formula	symmetry	measured	method	remark	result
ilmenite-type magnesium metagermanate	R-3	highest zone-centre phonon 722 cm⁻¹ (powder, Raman and infrared spectroscopy)	DFT-PBE	without LO-TO splitting	highest zone-center phonon 666 cm⁻¹
tetragonal MoPO5	P4/n	-	vdW-DF-cx	-	magnetic moment 0.1 μB per atom
monoclinic InB3N4	Pm	-	rev-vdW-DF2	-	calculated band gap 0.0 eV
orthorhombic V2TiSi6	C222	-	PET-OMAD-S (machine-learned potential)	-	volume 13 Å³ per atom